Calculated properties

NiO6PaZn2 (C2/c) | r2SCAN+U | Zn 3d partial density of states at the Fermi level per eV per Zn atom: 0.016 | Ni 3d partial density of states at the Fermi level per eV per Ni atom: 0.088 | Pa 6d partial density of states at the Fermi level per eV per Pa atom: 0.003 | Pa 5f partial density of states at the Fermi level per eV per Pa atom: 0.022 | O 2p partial density of states at the Fermi level per eV per O atom: 0.073
F7K2Pa (C2/c) | HSE06 hybrid DFT | calculated smallest direct gap: 6.36 eV | calculated band gap in the presence of spin-orbit coupling: 6.00 eV | calculated SOC-corrected minimum direct gap: 6.00 eV
Rb2Np2S5 (Cmce) | r2SCAN+rVV10 | V/N: 25.7 Å3/atom
Ba3In2Ge4 (C2/m) | r2SCAN meta-GGA | Ba 5p orbital occupancy per atom: 5.9 | normalized first moment of the occupied Ba 5p projected density of states about EF: -13.90 eV | In 5s orbital occupancy per atom: 1.3 | normalized first moment of the occupied In 5s projected density of states about EF: -5.77 eV | In 5p orbital occupancy per atom: 2.4 | normalized first moment of the occupied In 5p projected density of states about EF: -2.76 eV
double perovskite Ca2IrMgO6 | r2SCAN meta-GGA | valence-band hole effective mass at an angle of 2° to the reciprocal axis c*: 1.9 m0 | effective mass of holes in the b direction: 2.4 m0 | effective mass of holes at 2° to the a-axis: 3.2 m0
La2YZnS5 (Cmc21) | r2SCAN meta-GGA | zz component of the Y electric-field-gradient tensor in its principal axis system: -1.08 ×10²¹ V/m² | ηQ(Y): 0.45 | zz component of the Zn electric-field-gradient tensor in its principal axis system: 6.56 ×10²¹ V/m² | ηQ(Zn): 0.11 | abs(CQ) for Zn: 19.3 MHz | Zn NQR frequency ν_NQR (highest line): 5.79 MHz
Ag4Au3 (Immm) | r2SCAN meta-GGA | unscreened Drude plasma energy: 8.05 eV | minimum unscreened plasma energy over polarizations: 7.63 eV | −ε′/ε″ (633 nm): 6.9 | αs (opaque sample): 15 % | visible light transmission (VLT) through a 10 nm film: 62 % | bandwidth of hyperbolic dispersion: 0.00 eV
TiNbS4 (P2/m) | r2SCAN+rVV10 | absorption cross section per unit volume of a small sphere in water from 400 to 700 nm: 19 μm²/μm³ | absorption cross section per unit volume of a small sphere in water from 700 to 1350 nm: 6.7 μm²/μm³
AlFe4Ti3 (P4/mmm) | r2SCAN meta-GGA | Ti 3d partial density of states at the Fermi level per eV per Ti atom: 0.15 | Fe 3d partial density of states at the Fermi level per eV per Fe atom: 0.37 | Al 3p partial density of states at the Fermi level per eV per Al atom: 0.17
Sr2TlSi2 (Cmmm) | r2SCAN meta-GGA | ε′(633 nm): -0.32 | imaginary part of the dielectric function at 633 nm: 11
MgScSi (Pnma) | r2SCAN meta-GGA | μ_Sc: 0.15 μB
C6FeFr2N6Zn (Fm-3m) | r2SCAN with spin–orbit coupling | r2SCAN-calculated gap including spin-orbit effects: 4.62 eV
Ga12Mg3Sn (P4/mmm) | r2SCAN meta-GGA | reflectance at 450 nm: 90 % | reflectance at 550 nm: 90 % | reflectance at 633 nm: 90 % | reflectance at 650 nm: 90 %
GaHfRh (P-62m) | r2SCAN meta-GGA | interband imaginary permittivity ε″ at 0.5 eV: 60 | interband imaginary permittivity ε″ at 0.75 eV: 34 | interband imaginary permittivity ε″ at 1 eV: 23 | interband imaginary permittivity ε″ at 1.25 eV: 17 | interband imaginary permittivity ε″ at 1.5 eV: 11 | interband imaginary permittivity ε″ at 2 eV: 17
Sr3Au2Al9 (Immm) | r2SCAN meta-GGA | (ρλ)_max (worst transport axis): 25.0 ×10⁻¹⁶ Ω m²
YbGa2Ge3 (Cmc21) | r2SCAN meta-GGA | (ρλ)_max (worst transport axis): 193 ×10⁻¹⁶ Ω m²
KNO3 phase II | r2SCAN with spin–orbit coupling | hole-band spin splitting: 0.00 meV | α (VB spin splitting): 0.00 eV Å | spin splitting of the conduction band: 0.00 meV | linear spin-splitting coefficient of the conduction band: 0.00 eV Å
YTa2CrC4 (Cmcm) | r2SCAN meta-GGA | absolute value of the spin moment μS at the Cr site (SOC included): 0.64 μB
Fe3Pd (P4/mmm) | r2SCAN meta-GGA | DOS(EF): 0.76 per eV per atom
C15H14FNO4 (Pc) | r2SCAN+rVV10 | electron m* at 3° relative to the c axis: 5.0 m0 | electron effective mass along b: 16 m0 | effective electron mass at 3° to the a* axis: 36 m0
CuPt3O6 (Cmmm) | r2SCAN+U | absorption cross section per unit volume of a small sphere in water from 400 to 700 nm: 8.2 μm²/μm³ | absorption cross section per unit volume of a small sphere in water from 700 to 1350 nm: 1.8 μm²/μm³
ClLuO (R-3m) | HSE06 hybrid DFT | calculated band gap: 6.06 eV
AgCIrSc2 (P4/mmm) | r2SCAN meta-GGA | average QTAIM charge of Sc: 1.66 e | average QTAIM charge of Ir: -0.73 e | average QTAIM charge of Ag: -1.09 e | average QTAIM charge of C: -1.50 e
orthorhombic perovskite FeO3Sm | r2SCAN+U | modulus of rigidity (G): 87.9 GPa | Young modulus: 228 GPa | Poisson's ratio ν: 0.30 | ρ: 7.22 g/cm³ | bulk modulus B: 190 GPa | universal elastic anisotropy (AU): 0.14; vs experiment: density 7.26 g/cm³ (orthorhombic), bulk modulus 183 GPa (orthorhombic perovskite, powder, synchrotron XRD in diamond anvil cell)